Simulation summary

Q: What does PBEsol give for NaHg₃ (#221) (at the lattice parameters of NaPb₃)?
A: The bulk modulus B0 is 7 GPa.

Task: estimate the r2SCAN result for spinel MgTi₂O₄ (remark: doubtful).
Answer: polycrystalline longitudinal elastic wave velocity vl 7.967 km/s, isotropic aggregate VS 3.766 km/s and Debye temperature derived from elastic moduli 569.1 K

Q: What does HSEsol give for AlN?
A: The theoretical Eg^dir is 5.441 eV.
Measurements on it find a band gap of 6.28 eV.

Task: estimate the PET-OMAD-S (machine-learned potential) result for TiSiO₄ (#187).
Answer: volume 20.5 Å3/atom

Q: What does PBE give for TiSiC₂ (#160) (-0.8% uniaxial deformation along [0001])?
A: The hole effective mass (harmonic mean over directions) is 1.400 m_0, the strain energy per atom is 0.774 meV/atom and the longitudinal stress in uniaxial tension (+) or compression (−) is -2.560 GPa.

Task: estimate the PBEsol result for HfTi₂SiO₈ (#12).
Answer: volume 10.2 Å3/atom

Q: What does PBEsol give for KNa3In2Al2 (P-4m2) (+1% uniaxial strain along [110])?
A: The average DOS within approximately ±0.2 eV of the Fermi level is 0.200 states/eV per atom, the strain energy per atom is 0.201 meV/atom and the longitudinal stress in uniaxial tension (+) or compression (−) is 0.356 GPa.

Q: What does PBE give for a sheet of Pb₂SSe (uniaxial strain εyy = -2%, y in-plane and ⊥ shortest lattice vector)?
A: The lattice parameter a is 4.368 Å, the b lattice parameter is 4.287 Å, the ⟨dNN⟩ is 2.762 Å, the thickness between the outermost atoms is 2.815 Å, the shortest S–neighbor distance in the first coordination shell is 2.706 Å and the maximum first-shell bond length around sulfur is 3.167 Å.

Task: estimate the PBE result for InAlO₃ (#160).
Answer: volume 10.8 Å3/atom

Task: estimate the mBJ result for YHfNO2 (Pmma).
Answer: me* 0.59 m_0

Q: What does PBE+D3(BJ) give for AlB₃N₃P (#156) (at 1 gigapascals)?
A: The lattice parameter a is 2.566 Å, the unit-cell parameter c is 11.50 Å, the D_calc is 3.353 g/cm^3, the ⟨dNN⟩ is 1.673 Å, the shortest B–neighbor distance in the first coordination shell is 1.559 Å and the maximum first-shell bond length around boron is 1.609 Å.

Q: What does PBEsol give for HfZrO4 (Pmmn) (-1.6% uniaxial strain along [100])?
A: The strain energy per atom is 2.270 meV/atom and the longitudinal stress in uniaxial tension (+) or compression (−) is -4.013 GPa.

Task: estimate the PBE result for ZnSnBi2 (R3m) (+4.5% shear strain between [11-20] and [0001]).
Answer: theoretical band gap 0.00 eV

Task: estimate the PET-OMAD-S+D3(BJ) (machine-learned potential) result for SnBr₄ (#14).
Answer: volume 32.4 Å3/atom
Experimentally, it has a volume of 38.96 Å³/atom (diffraction).

Q: What does PBEsol give for MnS (Cmc21) (+1.5% shear strain between [100] and [010])?
A: The theoretical band gap is 1.14 eV.

Q: What does r2SCAN give for LiRhIn₂ (#225) (remark: without LO-TO splitting)?
A: The highest-frequency Γ mode without LO–TO splitting is 333 cm-1.

Q: What does PET-OMAD-S (machine-learned potential) give for Ga₃AlAs₄ (#25)?
A: The volume is 22.8 Å3/atom.

Task: estimate the PBE result for CoCuHg₄ (#180).
Answer: volume 19.6 Å3/atom

Q: What does MACE-MPA-0+D3(BJ) (machine-learned potential) give for CdSnO₃ (#12)?
A: The lowest optical phonon frequency at Γ (imaginary shown as negative) is -98.87 cm-1.

Q: What does HSE06 give for Mg4HfTiO8 (P2221) (+0.8% biaxial strain in the (001) plane)?
A: The theoretical Eg^dir is 5.374 eV.

Q: What does PET-OMAD-S (machine-learned potential) give for HgZnSSe (#160)?
A: The volume is 23.8 Å3/atom.

Task: estimate the PBE+D3(BJ) result for Cd2ZnCl6 (P-3m1) (+4.5% uniaxial strain along [11-20]).
Answer: strain energy per atom 4.590 meV/atom and longitudinal stress in uniaxial tension (+) or compression (−) 1.309 GPa

Q: What does HSE06 give for a sheet of YCl3?
A: The valence band maximum below the vacuum level is 9.36 eV.

Q: What does BLYP give for ilmenite NaBiO₃ (#148) (+5.4% [112̄0]/[11̄00] shear strain)?
A: The theoretical Eg^dir is 1.294 eV.